DFT results

Task: estimate the GW (G0W0@PBE) result for 4H-SiC in P63mc (+0.5% uniaxial strain along [0001]).
Answer: calculated lowest direct band-gap energy E_dir 4.308 eV
In the lab, unstrained SiC (cubic, F-43m) shows a smallest direct gap of 6.0 eV (300 K).

Q: What does HSE06@PBE give for Al8Se5S3 in P3m1 (on the lattice of Ga8Se5S3)?
A: The calculated lowest direct band-gap energy E_dir is 2.904 eV.

Q: What does PBE+D3(BJ) give for ordered W0.5Mo0.5S0.75Te1.25 in Pm (+1.5% strain along the [100] axis, no transverse cell relaxation)?
A: The calculated lowest direct band-gap energy E_dir is 0.901 eV.

Q: What does hybrid DFT (HSE06) give for ordered Sn0.125Si0.875 in P-43m?
A: The calculated lowest direct band-gap energy E_dir is 0.873 eV.

Task: estimate the HSE06@PBE result for fluorite CdF2 in Fm-3m.
Answer: calculated lowest direct band-gap energy E_dir 5.732 eV
As measured, CdF2 (Fm-3m) has a smallest direct gap of 8.4 eV.

Task: estimate the DFT (LDA) result for NaLiO in P6_3/mmc.
Answer: calculated lowest direct band-gap energy E_dir 3.385 eV

Task: estimate the DFT (PBEsol) result for ordered Cd0.5Hg0.5InAlO4 in Pm.
Answer: calculated lowest direct band-gap energy E_dir 0.470 eV

Task: estimate the GW (G0W0@PBE) result for zinc blende Si0.5Ge0.5 in F-43m (-1.5% biaxial strain parallel to (001)).
Answer: calculated lowest direct band-gap energy E_dir 2.467 eV

Q: What does vdW-DF-C09 give for Sr2TiSnO6 in I4/m (+3% strain along the [110] axis, no transverse cell relaxation)?
A: The calculated lowest direct band-gap energy E_dir is 2.673 eV.

Q: What does revPBE give for Y2ZnO4 in R3m (-4.5% (11-20) biaxial strain, out-of-plane dimension fixed)?
A: The calculated lowest direct band-gap energy E_dir is 2.761 eV.

Q: What does DFT (LDA) give for AlB3N4 in Imm2?
A: The calculated lowest direct band-gap energy E_dir is 2.797 eV.

Q: What does PBE0+D3(BJ)-ATM give for GeSe2O6 in P2_1/c?
A: The calculated lowest direct band-gap energy E_dir is 5.780 eV.
In experiments on it, the band gap is 5.27 eV (powder, optical diffuse reflectance).